Computed values

Calculations on Sc3NTe3 (P-62m) with DFT-PBE yield a lowest zone-center optical phonon frequency (negative if imaginary) of 37.51 cm-1.
Calculations on CsCl-type CoFe (-3% biaxial strain in the (001) plane, other dimensions held) with DFT-PBEsol yield a net magnetic moment μ of 2.2 μ_B/atom. As measured, unstrained Fe0.5Co0.5 (Pm-3m) has a saturation moment per atom of 2.42 μB (magnetization).
With DFT-PBEsol, we obtain for ScTaC2 (R-3m) an E_form of -0.8 eV/atom.
Calculations on anti-CdI2-type Ti2O (+1.5% biaxial strain in the (0001) plane) with DFT-PBE yield a density of states within about 0.2 eV of the Fermi energy of 0.366 states/eV per atom.
Calculations on CdMn3Te4 (P-3m1) with optB86b-vdW yield an E_form of -0.1 eV/atom.
With optB88-vdW, we obtain for LiBiCl4 (C2/m) (remark: doubtful) a me* of 0.76 m₀.
Calculations on Li3PS2Se2 (Fmm2) with DFT (LDA) (remark: doubtful: it relaxed to a cell whose proportions differ from the given one's by over 8%) yield a V/N of 18 Å^3/atom.
Calculations on HfTe2 (P-3m1) (+1.2% uniaxial strain along [0001]) with rev-vdW-DF2 yield a V/N of 31 Å^3/atom.
With RPBE, we obtain for KZnF3 fluoroperovskite (remark: doubtful) a hole effective mass (harmonic mean over directions) of 1.429 m₀.
Calculations on ScNbGe2 (Pmn21) (-0.75% biaxial strain in the (100) plane) with MACE-MPA-0 (machine-learned potential) yield a V/N of 18 Å^3/atom.
Calculations on SnSi2O6 (C2) (at 16 GPa) with AM05 yield a theoretical minimum direct band gap of 3.410 eV.
Calculations on In3GaP4 (P-43m) (-3% biaxial strain in the (001) plane, other dimensions held) with HSE06@PBE yield a theoretical minimum direct band gap of 1.898 eV. Measurements on In0.75Ga0.25P (P63mc) find a band gap of 1.6 eV (nanostructure, 10 K, photoluminescence assigned to band-to-band emission).